First-principles data

The (001) face of magnesium tetraboride (MgB<sub>4</sub>) (Pnma, orthorhombic) (3.7 Å film) was studied in HSE (remark: doubtful), where its work function φ equals 3.84 eV.

The (010) face of iridium monosilicide (IrSi) (P2<sub>1</sub>/c, monoclinic) (11.4 Å film) was studied in r²SCAN, where its work function φ equals 4.75 eV. Experiment gives IrSi (Pnma) a work function of 5.08 eV (photoemission in UHV).

Within r²SCAN, a (11-20)-oriented film of AgCu<sub>2</sub> (about 8 Å thick ({211} on the underlying cubic axes), with Al for the outermost Ag) (remark: doubtful) is found to have a work function φ of 4.42 eV.

the (110) Ti<sub>2</sub>NiAu surface (P4mm, tetragonal) (4.5 Å film) was studied in HSE, where its work function φ equals 4.10 eV.

A two-dimensional crystal of AsP (C2/m, monoclinic) (5 layers) was studied in vdW-DF, where its work function φ equals 4.25 eV.

The (11-20) surface of LaNiCuGa (R3m) (6.3 Å film) was studied in r²SCAN+rVV10, where its work function φ equals 3.56 eV.

Within r²SCAN, a (0001)-oriented film of La<sub>2</sub>Pd<sub>6</sub>P (about 11 Å thick (on the ordered crystal's own axes), with Cu for the outermost Pd) is found to have a work function φ of 4.04 eV.

Within r²SCAN+D3(BJ), the (110) Au<sub>4</sub>Ag<sub>3</sub>Sn<sub>2</sub> surface (C2/m, monoclinic) (7.7 Å film) is found to have a work function φ of 4.54 eV.

Within r²SCAN, the (11-20) CaYSeS surface (R3m, rhombohedral) (7.9 Å film) is found to have a work function φ of 2.41 eV.

Within DFT-LDA, the (100) TiV<sub>2</sub>Mn surface (Immm, orthorhombic) (7.3 Å film) is found to have a work function φ of 3.69 eV.

The (001) surface of Rh2ZnIn5 (P42/m) (7.1 Å film) was studied in GGA-PBEsol, where its work function φ equals 4.17 eV.

the (010) RhPtGe<sub>2</sub> surface (Pmn2<sub>1</sub>, orthorhombic) (16.6 Å film) was studied in HSE, where its work function φ equals 4.72 eV.